Within BLYP, Al1 N1 Nb2 [R-3m, no. 166] is found to have a cell volume per atom of 14.8 Å³ per atom.
BSiAsN4 [R3] was studied in MS0, where its conduction-band effective mass equals 0.72 m₀.
Within DFT-HSE06, C6 Si2 V1 W3 [P3m1, no. 156] (under 2.5 GPa) is found to have a computed E_g of 0.00 eV.
stannite CZGeSe [I-42m, no. 121] was studied in HISS, where its computed min. direct gap equals 1.416 eV. Experiment gives Cu2ZnGeSe4 (I-4) a band gap of 1.38 eV (powder, diffuse reflectance).
CoNi4Al5 [P4/mmm] was studied in DFT (LDA), where its cell volume per atom equals 11.3 Å³ per atom.
beta-beryllium monoxide was studied in DFT-r2SCAN, where its arithmetic mean of the Voigt and Reuss shear moduli equals 138.2 GPa, its E_Hill equals 339.7 GPa, its elastic tensor component C11 equals 345.3 GPa, its elastic tensor component C12 equals 135.5 GPa and its elastic tensor component C13 equals 111.6 GPa. When BeO (P63mc) is measured, the Young's modulus is 310 GPa (ceramic, 98% BeO). When BeO (wurtzite, P63mc) is measured, the shear modulus is 165.33 GPa (298 K, Hill average from single-crystal constants, ultrasonic pulse).
Within HISS+SOC, Cu4 Pt1 Sr1 [P-6m2, no. 187] is found to have a cell volume per atom of 16.7 Å³ per atom.
Within DFT-HSE06, MoPt [P4/mmm] is found to have a computed E_g of 0.00 eV.
Within DFT-r2SCAN, K1 Na2 Se4 V1 [I-42m, no. 121] is found to have an enthalpy of formation of -1.12 eV atom⁻¹.
TiNiCuAl [P-6m2] was studied in DFT-PBEsol, where its enthalpy of formation equals -0.43 eV atom⁻¹.
gahnite (zinc aluminate) (-2.25% uniaxial strain parallel to [111]) was studied in r2SCAN+D3(BJ), where its cell volume per atom equals 9.2 Å³ per atom. In the lab, unstrained ZnAl2O4 (Fd-3m) shows a volume of 9.44 Å³/atom (diffraction).
Within r2SCAN+rVV10, Mn1 N1 Ni2 Sn1 [P4/mmm, no. 123] is found to have a magnetization M of 0.51 μ_B/atom.